crystal, symmetry, case, method, remark, atomic volume [Å³ per atom], lab value
AgSbSn2, P4/mmm, -, WC, -, 24.3, -
PdAl₂, No. 225, -, DFT-LDA, -, 16.6, -
AgCr₄NiS₈, No. 216, -, PET-OMat-S (machine-learned potential), -, 17.5, -
Zr₃O, No. 182, -, DFT (r2SCAN), -, 18.0, Zr3O (R-3c): volume 17.83 Å³/atom (diffraction)
SrMgScPt2, I-4m2, -, BLYP, -, 23.8, -
Al₃NPAs, No. 156, -0.5% biaxial strain in the (11-20) plane, DFT (r2SCAN), -, 17.5, -
TaNiGa, No. 187, -, OFR2, -, 13.9, -
BaPbMgO₂Br₂, No. 8, -, r2SCAN+rVV10, -, 22.8, -
HfTi2Al4, I4/mmm, -, PET-OMAD-S (machine-learned potential), -, 16.7, -
In4GaP4Sb, Imm2, at 6 GPa, GFN1-xTB (tight binding), -, 24.9, -
MnTaGaC, No. 164, -, DFT (PBEsol), -, 12.5, -
HfMoS₃Te, No. 156, -, r2SCAN+D3(BJ), -, 21.3, -
BaSrZn₂SiGa, No. 156, -, PET-MAD-S 1.6 (machine-learned potential), -, 26.0, -
Ni4Ga3Ge, P4/mmm, -, SevenNet-l3i5 (machine-learned potential), doubtful: it relaxed to a cell whose proportions differ from the given one's by over 8%, 12.5, -
magnesium indium telluride, No. 87, -, PET-OMAD-S (machine-learned potential), -, 33.5, -
TaMoSi, P-62m, -, BEEF-vdW, -, 15.4, -
SrSnS₂, No. 166, -, DFT (PBEsol), -, 25.5, -
Hg4S2SeTe, I-42m, -, MACE-MPA-0 (machine-learned potential), -, 30.5, -
LaHf₂Zn₃In₆, No. 12, -, hybrid DFT (HSE06), -, 21.6, -
CdHgZn5Se7, R3m, -, hybrid DFT (HSE06), -, 24.8, -
Al₂In₂PAsSb₂, No. 8, -, r2SCAN+SOC, -, 28.0, -
NaLuPo₂, No. 166, -, optB88-vdW, -, 32.9, -
WPd₂Ag, No. 123, -, r2SCAN+SOC, -, 15.5, -
MoNb6Pd, I4/mmm, -, r2SCAN+rVV10, -, 17.2, -
TiMoPd, No. 129, -, DFT (PBEsol), -, 15.1, -
K₂GaInO₄, No. 10, -, DFT (PBEsol), -, 13.2, -
LaYPtPd, F-43m, -, SCAN, -, 22.5, -
Ca₂Zn₃, No. 164, -, DFT (PBEsol), -, 25.0, -
Ru₄Zn₂AlGe, No. 123, -, r2SCAN+D3(BJ)-ATM, -, 13.2, -
ZrNbGe, No. 139, -, DFT (PBEsol), -, 18.1, -
Au₄Al₂Sn₃BiSb₂, No. 121, -, r2SCAN+SOC, -, 24.4, -
Pt4Pd6LiZn, I4/mmm, -, BEEF-vdW, -, 15.2, -